1. In5Al3P4Sb4 in R3m, +0.8% biaxial strain in the (0001) plane: HSE06 computed smallest valence-to-conduction band gap at the same k-point 0.220 eV, energy relative to the unstrained structure 1.349 meV atom⁻¹, half-trace of the in-plane stress tensor (compression negative) 0.965 GPa
2. orthorhombic CsPbBr3 in Pnma, +2% uniaxial strain along [001], other dimensions held: DD-r2SCANH computed smallest valence-to-conduction band gap at the same k-point 4.839 eV
3. Ba2SrBr6 in P-62m: AM05 computed smallest valence-to-conduction band gap at the same k-point 3.662 eV
4. ordered KLi2Sb0.5As0.5 in Pmm2, orthorhombic, ε_biax = +0.75% in the (001) plane: HSE06 computed smallest valence-to-conduction band gap at the same k-point 1.315 eV, energy relative to the unstrained structure 0.399 meV atom⁻¹, half-trace of the in-plane stress tensor (compression negative) 0.364 GPa
5. FrMnSb in P4/nmm, tetragonal: SOGGA computed smallest valence-to-conduction band gap at the same k-point 0.551 eV
6. chalcopyrite AgInSe2 in I-42d: evGW0@r2SCAN computed smallest valence-to-conduction band gap at the same k-point 0.718 eV, 50th-percentile optical transition energy 4.764 eV [experiment: band gap = 1.18 eV]
7. B4BiAsSb2 in Amm2, -0.8% biaxial strain in the (001) plane: B3PW91 computed smallest valence-to-conduction band gap at the same k-point 1.659 eV, 50th-percentile optical transition energy 5.986 eV
8. LaNa2BiS4 in P-1, triclinic, uniaxial strain ∥ [001]: -3%, transverse dimensions constant: GGA-PBEsol computed smallest valence-to-conduction band gap at the same k-point 2.659 eV
9. ZrPtS4 in P2/m, monoclinic, uniaxial strain ∥ [001]: +1%, transverse dimensions constant: evGW0@r2SCAN computed smallest valence-to-conduction band gap at the same k-point 1.974 eV
10. CO2 in Pa-3, cubic, P = 1.5 GPa: evGW0@PBEsol computed smallest valence-to-conduction band gap at the same k-point 11.07 eV
11. MgAsP in C222, orthorhombic: DSH computed smallest valence-to-conduction band gap at the same k-point 1.810 eV, 50th-percentile optical transition energy 4.880 eV
12. ordered CoPSe0.75S0.25 in R3, rhombohedral, ε_biax = +3% in the (11-20) plane: HSE06 computed smallest valence-to-conduction band gap at the same k-point 1.909 eV, energy relative to the unstrained structure 25.85 meV atom⁻¹, half-trace of the in-plane stress tensor (compression negative) 9.146 GPa
13. Zn4AlGaO7 in P63/mmc, hexagonal: LDA computed smallest valence-to-conduction band gap at the same k-point 1.229 eV
14. C6H8B2O4 in P-1, triclinic, +2.4% biaxial (010) strain at constant perpendicular cell length: N12-SX computed smallest valence-to-conduction band gap at the same k-point 4.485 eV
15. ilmenite-type ZnSnO3 in R-3, -0.5% uniaxial strain along [0001]: PBE0@PBE computed smallest valence-to-conduction band gap at the same k-point 4.166 eV [experiment: unstrained ZnSnO3 (R-3): band gap = 3.7 eV (powder, optical absorption)]
16. C2I4O2Pt2 in C2/c, monoclinic, ε_biax = -0.8% in the (010) plane: HSE06+D3(BJ) computed smallest valence-to-conduction band gap at the same k-point 2.649 eV, direction-averaged hole mass mh (harmonic mean) 1.756 m_0
17. Ba3Ca2Nb4O15 in P3m1, trigonal, keeping the Ba3Sr2Nb4O15 lattice: GGA-PBEsol computed smallest valence-to-conduction band gap at the same k-point 2.607 eV
18. YI3, 2D slab: HSE06 computed smallest valence-to-conduction band gap at the same k-point 2.910 eV, direction-averaged hole mass mh (harmonic mean) 0.642 m_0
19. ordered YAl0.25In0.75O3 in P-1, triclinic: SCAN computed smallest valence-to-conduction band gap at the same k-point 3.759 eV
20. B2NSb, 2D slab, +0.75% in-plane biaxial strain: GGA-PBEsol (remark: doubtful: the gap is so narrow that the bands may be crossed or inverted) computed smallest valence-to-conduction band gap at the same k-point 0.105 eV
21. C16H10ZnN4O2 in P-1, triclinic, uniaxially strained by +2.4% along [100]: LDA computed smallest valence-to-conduction band gap at the same k-point 2.534 eV
22. C22F14 in C2/m, monoclinic: ωB97X computed smallest valence-to-conduction band gap at the same k-point 7.305 eV [experiment: C22F14 (P21/c): optical gap = 1.78 eV (film, spectroscopic ellipsometry)]
23. Ba2BiTaO6 in R-3, rhombohedral, uniaxially strained by -1.6% along [11-20]: HSE06@PBE (remark: doubtful: the cells may differ in a second way, such as a distortion that only some of them made, so their differences needn't come from the stated change) computed smallest valence-to-conduction band gap at the same k-point 3.606 eV [experiment: Ba2BiTaO6 (R-3): band gap = 3.2 eV (film, 40 nm, optical absorption)]
24. Rb4HfS4 in I-42m, tetragonal: DSH computed smallest valence-to-conduction band gap at the same k-point 5.165 eV
25. Ga5P2AsSb2 in I-4m2: GGA-PBEsol computed smallest valence-to-conduction band gap at the same k-point 0.264 eV
26. Mg2BiSbO6 in R-3, rhombohedral: B3PW91 computed smallest valence-to-conduction band gap at the same k-point 4.694 eV, 50th-percentile optical transition energy 8.694 eV
27. RbKBrI in P4/mmm, +1.6% biaxial strain in the (110) plane, other dimensions held: PBE0@PBE computed smallest valence-to-conduction band gap at the same k-point 5.809 eV
28. PbSnO3 in P4mm, tetragonal: HSE06@PBE computed smallest valence-to-conduction band gap at the same k-point 3.925 eV [experiment: PbSnO3 (Fd-3m): band gap = 2.8 eV (powder, UV-vis diffuse reflectance)]
29. CdO in P63mc, at 8 GPa: r2SCAN0 computed smallest valence-to-conduction band gap at the same k-point 1.880 eV [experiment: CdO (Fm-3m) at ambient pressure: smallest direct gap = 2.28 eV (100 K, thermoreflectance)]
30. BN in Fmm2, orthorhombic: N12-SX computed smallest valence-to-conduction band gap at the same k-point 6.008 eV, direction-averaged hole mass mh (harmonic mean) 0.903 m_0 [experiment: BN (hexagonal (h-BN), P63/mmc): smallest direct gap = 6.45 eV (film, doped, 300 K, photocurrent excitation spectroscopy)]
31. Cs2LuScTe4 in R-3m, rhombohedral: r2SCAN+rVV10+SOC computed smallest valence-to-conduction band gap at the same k-point 1.409 eV
32. BeCd2SSe2 in Imm2, orthorhombic, keeping the BeZn2SSe2 lattice: sX-LDA computed smallest valence-to-conduction band gap at the same k-point 2.405 eV